Calculated properties

## trigonal Sb₃B₅N₈ (#156)
LDA results
volume per atom: 11.2 Å3/atom

## TaNbO4 (P-421m)
PET-OMat-S (machine-learned potential) results
remark: without LO-TO splitting
top zone-centre optical mode: 725 cm-1

## CdZnSe2 (P3m1), at 6 GPa
PBE0@PBE results
computed lowest direct band-gap energy E_dir: 2.584 eV
experiment: CdZnSe2 (alloy, F-43m) at ambient pressure: band gap 2.1 eV (experimental value quoted from Adachi's 2009 compilation)

## SeBr (Aea2), at 4 GPa
LDA results
conduction-band effective mass: 0.27 m0

## tetragonal ordered Ta₀.₅Nb₀.₅Co₃ (#123)
SevenNet-0 (machine-learned potential) results
softest optical mode frequency at q = 0 (negative if unstable): 98.26 cm-1

## cubic MoPtSi (#216)
MACE-MPA-0 (machine-learned potential) results
volume per atom: 16.9 Å3/atom

## Al2SeS, sheet
PET-MAD-S 1.6+D3(BJ) (machine-learned potential) results
softest optical mode frequency at q = 0 (negative if unstable): 72.00 cm-1

## hexagonal WSeTe (#187)
rev-vdW-DF2 results
enthalpy of formation: -0.27 eV/atom

## rhombohedral ZnSiN₂ (#160)
r²SCAN+rVV10 results
direction-averaged hole mass m_h (harmonic mean): 0.678 m0

## trigonal Ga₂AlAs₃ (#156), under biaxial strain of -1.5% in the (0001) plane
PBE0 results
computed lowest direct band-gap energy E_dir: 2.263 eV

## orthorhombic ordered AlP₀.₇₅As₀.₂₅ (#38), under biaxial strain of -2.4% in the (001) plane
LDA results
volume per atom: 20.2 Å3/atom

## hexagonal ordered Si₀.₅Sn₀.₅ (#186)
LDA results
volume per atom: 26.2 Å3/atom

## Bi₂SeTe₂, two-dimensional structure
LDA results
remark: without LO-TO splitting
top zone-centre optical mode: 161 cm-1

## monoclinic ZrMoN₂ (#12), under biaxial strain of +0.8% in the (001) plane
PET-MAD-S 1.6 (machine-learned potential) results
elastic strain energy: 1.695 meV atom⁻¹
direction-averaged in-plane stress σ_ip (positive for tension): 2.928 GPa

## tetragonal BaCrO₂ (#123), under biaxial strain of -2% in the (001) plane
PBE results
magnetization M: 0.00 μB per atom

## trigonal Sn₂SiGe₃ (#156), +1.5% (0001) biaxial strain, out-of-plane dimension fixed
r²SCAN results
mean nearest-neighbor separation: 2.562 angstrom
shortest Sn–X distance (X in the first shell): 2.607 angstrom
longest Sn–neighbour distance in the first coordination sphere: 2.685 angstrom